Calculated properties

TaVO4 [I4_1md], temperature: 300 by Boltzmann equation in the hybrid HSE06 (remark: without scattering by spins) => mean lattice thermal conductivity at 300 K by the Boltzmann equation in HSE06 12.66 W/(m K), lattice thermal conductivity in its worst direction at 300 K by the Boltzmann equation in HSE06 12.22 W/(m K), ratio of the best direction's lattice thermal conductivity to the worst's at 300 K by the Boltzmann equation in HSE06 1.05
SrCu2O2 [I4_1/amd], temperature: 300 by Boltzmann equation in the hybrid HSE06 => mean lattice thermal conductivity at 300 K by the Boltzmann equation in HSE06 2.38 W/(m K), lattice thermal conductivity in its worst direction at 300 K by the Boltzmann equation in HSE06 2.30 W/(m K), ratio of the best direction's lattice thermal conductivity to the worst's at 300 K by the Boltzmann equation in HSE06 1.11, mean width of the phonons, as a share of their frequency, in HSE06 at 300 K 6.9 %, share of the lattice thermal conductivity that is tunnelling between modes in HSE06 at 300 K 15 %
CaTiTa3V2Co2Ru4Sb7 [R3m], temperature: 300, grain: 100 by Boltzmann equation in the hybrid HSE06 => mean lattice thermal conductivity at 300 K by the Boltzmann equation in HSE06 7.27 W/(m K), lattice thermal conductivity in its worst direction at 300 K by the Boltzmann equation in HSE06 2.81 W/(m K), ratio of the best direction's lattice thermal conductivity to the worst's at 300 K by the Boltzmann equation in HSE06 3.39, mean width of the phonons, as a share of their frequency, at 300 K by the Boltzmann equation in HSE06 0.59 %, share of the lattice thermal conductivity that is tunnelling between modes at 300 K by the Boltzmann equation in HSE06 2.55 %, mean lattice thermal conductivity in grains of 100 nm at 300 K by the Boltzmann equation in HSE06 4.61 W/(m K)
Al4O3(AsO4)2 [P-1], temperature: 300 by Boltzmann equation in the hybrid HSE06+D3 => mean lattice thermal conductivity at 300 K by the Boltzmann equation in HSE06 5.65 W/(m K), lattice thermal conductivity in its worst direction at 300 K by the Boltzmann equation in HSE06 2.37 W/(m K), ratio of the best direction's lattice thermal conductivity to the worst's at 300 K by the Boltzmann equation in HSE06 3.33, mean width of the phonons, as a share of their frequency, at 300 K by the Boltzmann equation in HSE06 1.94 %, share of the lattice thermal conductivity that is tunnelling between modes at 300 K by the Boltzmann equation in HSE06 7.44 %
pyrochlore Y2Pt2O7, temperature: 300 by Boltzmann equation in the hybrid HSE06 => mean lattice thermal conductivity at 300 K by the Boltzmann equation in HSE06 18.47 W/(m K), lattice thermal conductivity in its worst direction at 300 K by the Boltzmann equation in HSE06 18.47 W/(m K), ratio of the best direction's lattice thermal conductivity to the worst's at 300 K by the Boltzmann equation in HSE06 1.00, mean width of the phonons, as a share of their frequency, at 300 K by the Boltzmann equation in HSE06 1.30 %, share of the lattice thermal conductivity that is tunnelling between modes at 300 K by the Boltzmann equation in HSE06 3.00 %
ZnCoAlO4 [Imma], temperature: 300 by Boltzmann equation in the hybrid HSE06 => mean lattice thermal conductivity at 300 K by the Boltzmann equation in HSE06 42.71 W/(m K), lattice thermal conductivity in HSE06 at 300 K in the worst direction 41.1 W/(m K), ratio of the best direction's lattice thermal conductivity to the worst's at 300 K by the Boltzmann equation in HSE06 1.11, mean width of the phonons, as a share of their frequency, at 300 K by the Boltzmann equation in HSE06 0.53 %, share of the lattice thermal conductivity that is tunnelling between modes at 300 K by the Boltzmann equation in HSE06 0.72 %
Pt2SnO6 [C2/m], temperature: 300 by Boltzmann equation in the hybrid HSE06 => mean lattice thermal conductivity at 300 K by the Boltzmann equation in HSE06 59.19 W/(m K), lattice thermal conductivity in HSE06 at 300 K in the worst direction 21.19 W/(m K), ratio of the lattice thermal conductivity in HSE06 at 300 K in the best direction to that in the worst 5.3, mean width of the phonons, as a share of their frequency, in HSE06 at 300 K 0.4 %, share of the lattice thermal conductivity that is tunnelling between modes at 300 K by the Boltzmann equation in HSE06 0.31 %
triclinic perovskite BiNiO3, temperature: 300 by Boltzmann equation in the hybrid HSE06 (remark: without scattering by spins) => mean lattice thermal conductivity at 300 K by the Boltzmann equation in HSE06 2.29 W/(m K), lattice thermal conductivity in its worst direction at 300 K by the Boltzmann equation in HSE06 1.82 W/(m K), ratio of the best direction's lattice thermal conductivity to the worst's at 300 K by the Boltzmann equation in HSE06 1.56
wurtzite ZnO, temperature: 300 by Boltzmann equation in the hybrid HSE06 => mean lattice thermal conductivity at 300 K by the Boltzmann equation in HSE06 56.71 W/(m K), lattice thermal conductivity in its worst direction at 300 K by the Boltzmann equation in HSE06 55.74 W/(m K), ratio of the best direction's lattice thermal conductivity to the worst's at 300 K by the Boltzmann equation in HSE06 1.05, mean width of the phonons, as a share of their frequency, at 300 K by the Boltzmann equation in HSE06 0.90 %, share of the lattice thermal conductivity that is tunnelling between modes at 300 K by the Boltzmann equation in HSE06 0.16 %; vs experiment: thermal conductivity 60 W/(m K) (300 K)
K2InHf2O2N3 [R-3m], temperature: 300 by Boltzmann equation in the hybrid HSE06 => mean lattice thermal conductivity at 300 K by the Boltzmann equation in HSE06 10.90 W/(m K), lattice thermal conductivity in HSE06 at 300 K in the worst direction 2.65 W/(m K), ratio of the lattice thermal conductivity in HSE06 at 300 K in the best direction to that in the worst 5.7, mean width of the phonons, as a share of their frequency, in HSE06 at 300 K 1.6 %, share of the lattice thermal conductivity that is tunnelling between modes at 300 K by the Boltzmann equation in HSE06 2.59 %
W2Si3As3SeS3 [P-6], temperature: 300 by Boltzmann equation in the hybrid HSE06+D3 => mean lattice thermal conductivity at 300 K by the Boltzmann equation in HSE06 42.33 W/(m K), lattice thermal conductivity in its worst direction at 300 K by the Boltzmann equation in HSE06 2.91 W/(m K), ratio of the best direction's lattice thermal conductivity to the worst's at 300 K by the Boltzmann equation in HSE06 21.34, mean width of the phonons, as a share of their frequency, at 300 K by the Boltzmann equation in HSE06 0.20 %, share of the lattice thermal conductivity that is tunnelling between modes at 300 K by the Boltzmann equation in HSE06 0.49 %
InVO4-III, temperature: 300 by Boltzmann equation in the hybrid HSE06 => mean lattice thermal conductivity at 300 K by the Boltzmann equation in HSE06 11.29 W/(m K), lattice thermal conductivity in HSE06 at 300 K in the worst direction 8.92 W/(m K), ratio of the lattice thermal conductivity in HSE06 at 300 K in the best direction to that in the worst 1.6, mean width of the phonons, as a share of their frequency, in HSE06 at 300 K 1.7 %, share of the lattice thermal conductivity that is tunnelling between modes at 300 K by the Boltzmann equation in HSE06 2.03 %